K3IrCl6 (P21/c); DFT-HSE06; theoretical band gap Eg: 3.71 eV
SrBiS₂F (No. 129); r2SCAN+rVV10; theoretical band gap Eg: 1.00 eV [measured: band gap = 1.07 eV (tetragonal layered, powder, optical absorption)]
Th5O8Te2 (I4/mmm); DFT-PBEsol; theoretical band gap Eg: 0.60 eV
SrLaH₅ (No. 9); DFT-r2SCAN; theoretical band gap Eg: 1.62 eV
CeSi (Cmcm); DFT-PBE; theoretical band gap Eg: 0.00 eV [measured: CeSi (FeB type, Pnma): band gap = 0 eV (a metal, no gap)]
niobium dioxide bromide (No. 11); DFT-HSE06; theoretical band gap Eg: 2.75 eV
LaCuI₄ (No. 88); DFT-HSE06; theoretical band gap Eg: 2.92 eV
HfZrGa₃Bi (No. 63); DFT-r2SCAN; theoretical band gap Eg: 0.00 eV